First-principles data

r2SCAN+rVV10 predicts that Rb2PdPt2S4 (space group Fmmm) has an average volume per atom of 24 A^3/atom.

PBEsol predicts that Re3As7 (space group Im-3m) (compare: mixture) has a V$_{0}$ (PBEsol) of 16.74 A^3/atom and an E$_{f}$ (PBEsol) of -0.119 eV/atom. In the lab, it shows a volume of 16.55 Å³/atom (diffraction) and a formation enthalpy of -22.8 kcal/mol, or -0.0989 eV/atom (298 K).

VASP (r2SCAN) gives Si with 5×10¹⁶ cm⁻³ Bi at −0.08% strain an E$_{bind}$ of 53.1 meV, a root-mean-square radius of 2.20 nm and a temperature of free-carrier freeze-out of 137 K.

r2SCAN predicts that spinel MgY$_{2}$Te$_{4}$ has a ΔE$_{f}$ of -1.5 eV/atom.

r2SCAN+rVV10 gives TiPtSb (space group F-43m) a ΔE$_{f}$ of -0.7 eV/atom.

r2SCAN predicts that Heusler SnPt$_{2}$Sc has a total magnetic moment per atom of 0.0 μB per atom.

DD-r2SCANH with spin-orbit coupling gives Hf$_{2}$N$_{2}$ICl (space group P2$_{1}$/m) a lowest direct band-to-band transition energy minus band gap in DD-r2SCANH of 0.96 eV.

Our DFT code (PBEsol) gives Si: silicon with 3 O and 1 Si added, structure 7e62c0 an E − E$_{initial}$ of -0.55 eV.

r2SCAN gives the potassium barium hydride K$_{3}$BaH$_{5}$ (space group P$\bar{3}$m1) a mass per unit volume of 2.19 g cm⁻³, an energy above the lowest-energy combination of other phases of 24 meV per atom and a cohesive energy per atom of 2.19 eV/atom.

HSE06 defect energies in mass action gives MoS$_{2}$–WS$_{2}$ alloy (50% WS$_{2}$) doped with Nb to 10^20.63 cm⁻³, grown at 900 °C, anion share 0.85 and a hydrogen partial pressure of 10^−3.5 bar, with a post-growth anneal at 425 °C (remark: hydrogen from H2 or its compound with the anion, whichever gives it the lower chemical potential; in holes, at the solubility limit) a base-10 logarithm of the doping limit per cm³ of 20.52.

r2SCAN+rVV10 gives the Pt-Au compound Pt$_{9}$Au (space group C2/m) a mass per unit volume of 21.18 g cm⁻³, an energy above the lowest-energy combination of other phases of 22 meV per atom, a cohesive energy per atom of 5.87 eV/atom and a density of states at the Fermi energy of 1.61 per eV per atom.

VASP (PBEsol with hybrid band edges) predicts that SnSe with 10^16.3 sodium dopant atoms per cubic centimetre, synthesized at 550 °C with the anion share set to 1 has a log₁₀(p/cm⁻³) of 19.20, a log₁₀ of the solute saturation concentration in cm⁻³ of 20.16 and a chemical-potential supersaturation of -0.808 eV.

r2SCAN gives the (001) face of platinum silicide Pt$_{5}$Si (space group I4/mcm) a surface energy σ of 1.3 J/m2.

HSE06 gives SrHCl (strontium hydride chloride) (space group P4/nmm) a theoretical minimum direct band gap of 5.07 eV.

r2SCAN gives the barium palladium hydride Ba$_{2}$Pd$_{2}$H (space group Amm2) a ΔE$_{f}$ of -0.5 eV/atom.

Our DFT code (PBEsol+U) gives a hole polaron in MgO strained by +0.5% and −2% an energy gain upon self-trapping of 0.239 eV, a barrier for a single hop of 0.391 eV and an optical depth of the localised level of 1.81 eV.